{"formula": "La4 O7 Pd1", "sg": "C2/m", "xc": "GW (G0W0 from r2SCAN)", "computed band gap [eV]": 2.11}
{"formula": "As2 B1 Mo1 O9", "sg": "P4cc", "xc": "r2SCAN+U", "E_form [eV/atom]": -1.80}
{"formula": "Ba4 Mo9 S22", "sg": "P1̄", "xc": "r2SCAN+rVV10", "computed band gap [eV]": 0.25}
{"formula": "ThGeSi", "sg": "Cmcm", "xc": "GGA-PBE", "net magnetic moment μ [μB per atom]": 0.00}
{"formula": "O1 Sr2 Te1", "sg": "P3₁21", "xc": "HSE", "computed min. direct gap [eV]": 3.30, "density ρ [g/cc]": 4.24, "decomposition energy (negative if stable) [meV per atom]": 75}
{"formula": "Pb2 Rb2 Se3", "sg": "I2₁3", "xc": "r2SCAN+rVV10", "E_form [eV/atom]": -0.89}
{"formula": "Ba2SrWO6", "sg": "C2", "xc": "HSEsol", "computed band gap [eV]": 3.25}
{"formula": "CaPt6C3", "sg": "P-6m2", "xc": "r²SCAN", "E_form [eV/atom]": 0.24}
{"formula": "Pt2SnSi", "sg": "Pmmn", "case": "compare: mixture", "xc": "LDA against the same mixture", "E(compound) − E(competing-phase mixture) in DFT-LDA [meV per atom]": 31}
{"formula": "Eu3 O8 P2", "sg": "P3̄", "xc": "r²SCAN", "E_form [eV/atom]": -2.96}
{"formula": "Zn2Fe9GaO16", "sg": "Pm", "xc": "r2SCAN+U", "maximum local magnetic moment [Bohr magnetons]": 4.00, "μ_0M [T]": 1.35, "min(E_non-FM) − E_FM [meV per magnetic atom]": -39}
{"formula": "Hf1 O4 Ra1 Sr1", "sg": "C2/m", "xc": "TASK", "computed band gap [eV]": 4.87}
{"formula": "Co1 F6 Mn1", "sg": "P1̄", "xc": "r2SCAN+U", "E_form [eV/atom]": -2.46}
{"formula": "CsV3Sn4Sb", "sg": "P6/mmm", "xc": "r²SCAN", "atomic volume [Å3/atom]": 28.2}
{"formula": "I5 Nb1 Zr1", "sg": "P1", "xc": "r2SCAN+D4", "atomic volume [Å3/atom]": 34.6}
{"formula": "F7 K1 Lu2", "sg": "P4/mbm", "xc": "HSE", "computed band gap [eV]": 8.32}
{"formula": "Ba1 Ge4 Ni4", "sg": "I4/m", "xc": "r²SCAN", "atomic volume [Å3/atom]": 16.6}
{"formula": "Li2CuO2", "sg": "Immm", "case": "double counting: following, kelvin: 600", "xc": "PBEsol+DMFT at 600 K", "relative spectral weight of the magnetic ions at the poorer edge of that gap [%]": 45}
{"formula": "VCrMnAl", "sg": "F-43m", "xc": "r²SCAN", "maximum local magnetic moment [Bohr magnetons]": 2.53, "μ_0M [T]": 0.67, "magnitude of the spin polarisation P at the Fermi energy [%]": 64}
{"formula": "Be2 Sb2 Sr1", "sg": "P3̄m1", "xc": "HSE", "computed min. direct gap [eV]": 1.41}
{"formula": "Mn2 O6 Tc1 Ti1", "sg": "P1̄", "xc": "r2SCAN+U", "computed min. direct gap [eV]": 1.57}
{"formula": "As2 Co3 Mn5", "sg": "P4₂/mmc", "xc": "r²SCAN", "maximum local magnetic moment [Bohr magnetons]": 3.72, "μ_0M [T]": 1.22, "magnitude of the spin polarisation P at the Fermi energy [%]": 38}
{"formula": "Mg1 O4 S1", "sg": "I4̄", "xc": "DD-r2SCANH", "computed band gap [eV]": 11.07}
{"formula": "B4 Ca1 Pt4", "sg": "P4₂/n", "xc": "r²SCAN", "E_form [eV/atom]": -0.44}
{"formula": "Al1 B9 Ce2", "sg": "Cmmm", "xc": "r²SCAN", "remark": "the magnetic order is undecided", "maximum local magnetic moment [Bohr magnetons]": 1.01, "μ_0M [T]": 0.09, "magnitude of the spin polarisation P at the Fermi energy [%]": 27}
{"formula": "C3 Ca1 Cu1 N6 Sc1", "sg": "P6₃", "xc": "r2SCANh", "net magnetic moment μ [μB per atom]": 0.00}
{"formula": "F6 Fe1 K1 Ni1", "sg": "Pmmm", "xc": "r2SCAN+U", "density ρ [g/cc]": 3.61, "decomposition energy (negative if stable) [meV per atom]": 30}
{"formula": "B2 Ca3 Ni6", "sg": "R3̄m", "xc": "GGA-PBE", "atomic volume [Å3/atom]": 15.3}
{"formula": "Y3SbSe6", "sg": "P21/m", "xc": "HSE", "computed min. direct gap [eV]": 2.10}
{"formula": "CsBSe3", "sg": "Cc", "xc": "r2SCAN+rVV10", "atomic volume [Å3/atom]": 28.5, "experiment": "CsBSe3 (P21/c): volume = 28.56 Å³/atom (diffraction)"}
{"formula": "B1 Br1 Eu2 O3", "sg": "P3̄m1", "xc": "GGA-PBE", "density ρ [g/cc]": 5.79, "decomposition energy (negative if stable) [meV per atom]": -10, "energy of cohesion [eV/atom]": 5.62, "DOS at the Fermi level [per eV per atom]": 0.04}
{"formula": "F4 Li1 Y1", "sg": "P3", "xc": "r2SCAN0", "atomic volume [Å3/atom]": 10.9, "experiment": "F4 Li1 Y1 (I41/a): volume = 11.93 Å³/atom (diffraction)"}